In experiments on RuB2 (Pmmn), the volume is 8.97 Å³/atom (diffraction). RuB2 (Pmmn) was studied in r²SCAN, where its mean atomic volume equals 9.0 Å³ per atom.